Simulation summary

crystal, space group, system, theory, remark, result, experiment
monoclinic calcium magnesium zinc arsenide (CaMgZn₄As₄), P2/m, -3.6% biaxial strain in the (001) plane, PBEsol+D3(BJ), without LO-TO splitting, highest zone-center phonon 279 cm-1, -
tetragonal strontium titanium niobium oxide (Sr₂TiNbO₆), I4/m, +1% uniaxial strain along [100], PW91, -, density of states within about 0.2 eV of the Fermi level 0.215 states/eV per atom, -
trigonal ordered MoSe₁.₅Te₀.₅, P3m1, "+2.4% biaxial strain in the (0001) plane, other dimensions held", PBE+D3(BJ), -, mean distance to the nearest neighbour 2.580 Å; shortest distance from Te to its first shell of neighbours 2.715 Å; longest distance from Te to its first shell of neighbours 2.715 Å, -
Al2PSb, R3m, +1% biaxial strain in the (0001) plane, HSE06 hybrid DFT, -, calculated band gap 1.03 eV, -
monoclinic GeN₈Si₂Sn₃, C2, -, DFT (PBEsol), -, electron effective mass 0.21 m_e, -
Mn2GaAlSn2, P4mm, spins alternating (001) planes, LAK, doubtful: it includes the strain energy of another functional's geometry, energy relative to the ferromagnetic start -48.19 meV per Mn atom, -
rhombohedral calcium palladium oxide (Ca₄PdO₆), R3̄c, -3.6% biaxial strain in the (0001) plane, PET-MAD-S 1.6 (machine-learned potential), -, volume 12.0 Å³/atom, -
FeB-type titanium monosilicide, -, +1% biaxial strain in the (100) plane, DFT (PBE), -, density of states within about 0.2 eV of the Fermi level 0.300 states/eV per atom, -
SnSi2O6, C2, -, DFT (PBEsol), -, mean distance from the Sn site to its 4 nearest neighbours 1.941 Å, -
trigonal C₂SiTi, P3m1, "+2% biaxial strain in the (0001) plane, other dimensions held", DFT-LDA, -, "energy relative to the unstrained cell 12.76 meV/atom; mean in-plane stress, positive in tension 8.536 GPa", -
AsSbSeTe₂, -, two-dimensional (2D) nanosheet, DFT (PBE), -, formation energy -0.11 eV/atom, -
tetragonal strontium titanium ruthenium oxide (Sr₂TiRuO₆), P4/mmm, -, DFT (PBE), -, density of states within about 0.2 eV of the Fermi level 0.351 states/eV per atom; spin polarisation near the Fermi level 21.77 %; largest spin moment on one atom 0.483 μB, -
tetragonal barium lead tin oxide (Ba₂PbSnO₆), P4/mmm, -, PW91, without LO-TO splitting, highest zone-center phonon 613 cm-1, -
tetragonal Ni₆InSn intermetallic, P4/mmm, -, MACE-MPA-0 (machine-learned potential), -, lowest optical phonon at the zone centre (negative if imaginary) 108.4 cm⁻¹, -
monoclinic yttrium indium aluminum nitride (Y₃In₂Al₃N₈), Cm, -, PET-OMAD-S (machine-learned potential), without LO-TO splitting, highest zone-center phonon 663 cm-1, -
orthorhombic FeCo₂Ni intermetallic, Cmmm, -1% biaxial strain in the (001) plane, DFT (PBE), -, "density of states within about 0.2 eV of the Fermi level 0.958 states/eV per atom; mean Fermi velocity 2.827 10⁵ m/s; spin polarisation near the Fermi level -68.32 %; largest spin moment on one atom 2.553 μB; energy relative to the unstrained cell 2.882 meV/atom; mean in-plane stress, positive in tension -3.662 GPa", -
cubic titanium, Fm3̄m, -, PET-OMat-S (machine-learned potential), -, shear modulus (Hill average) 34.41 GPa; Young's modulus (Hill average) 91.10 GPa; energy relative to the P6/mmm structure 51.78 meV/atom; Poisson's ratio (Hill average) 0.324; longitudinal speed of sound in a polycrystal 5.350 km/s; transverse speed of sound in a polycrystal 2.731 km/s, "Ti (P63/mmc): shear modulus 43.8 GPa (293 K), Young's modulus 107 GPa (>99% pure), Poisson's ratio 0.31 (polycrystal, 298 K, typical value, isotropic), transverse speed of sound 3125 m/s, or 3.125 km/s (298 K); Ti (hcp, P63/mmc): longitudinal speed of sound 6.067 km/s (polycrystal, textured rolled and annealed plate)"
rhombohedral cesium lithium gallium chloride (Cs₂LiGaCl₆), R3̄m, -, MACE-MPA-0 (machine-learned potential), -, lowest optical phonon at the zone centre (negative if imaginary) 21.54 cm⁻¹, -
tetragonal lanthanum ditelluride, P4/nmm, -, TPSS, -, density of states within about 0.4 eV of the Fermi level 0.203 states/eV per atom, -
SiGe, P63/mmc, -, WC, -, formation energy 0.30 eV/atom, -
rhombohedral AsGaInP, R3m, -, r2SCAN meta-GGA, -, formation energy -0.42 eV/atom, -
Li2ZnTiH8, P-1, -1.5% uniaxial strain along [001], DFT (PBEsol), doubtful, hole mass (harmonic mean over directions) 1.281 m_e, -
monoclinic MgN₄Si₂Zn, Pc, +2.4% uniaxial strain along [010], RPBE, -, electron effective mass 0.33 m_e, -
Ga4Br7, R-3m, -, DFT-LDA, -, formation energy -0.95 eV/atom, -
IrMn, C2/m, +1.5% biaxial strain in the (001) plane, DFT (PBEsol), -, longest distance from Ir to its first shell of neighbours 2.723 Å; strain normal to the (001) plane -0.643 %, -
cubic vanadium, Im3̄m, -, DFT (PBEsol), -, volume 13.1 Å³/atom, volume 13.85 Å³/atom (diffraction)
rhombohedral hafnium titanium vanadium nitride (HfTi₄V₂N₇), R3m, -, MACE-MPA-0 (machine-learned potential), -, volume 9.7 Å³/atom, -
rhombohedral B₂NP, R3m, -, r2SCAN meta-GGA, -, formation energy -0.34 eV/atom, -
BrClP₂Zr₂, -, "two-dimensional (2D) nanosheet, +1% biaxial strain in its plane", optB88-vdW, doubtful, electron affinity 4.19 eV, -
tetragonal titanium tantalum oxide (TiTaO₄), P4̄m2, on the lattice of YTaO4, DFT (PBE), -, mean distance to the nearest neighbour 1.994 Å; mean distance from the Ti site to its 4 nearest neighbours 2.014 Å, -
zinc blende mercuric selenide, F4̄3m, +0.75% biaxial strain in the (001) plane, r2SCAN+SOC, -, volume 29.3 Å³/atom, unstrained HgSe (F-43m): volume 28.07 Å³/atom (diffraction)
orthorhombic GeHf₂SiTe₈, Pmmm, -, PET-OMAD-S (machine-learned potential), without LO-TO splitting, highest zone-center phonon 221 cm-1, -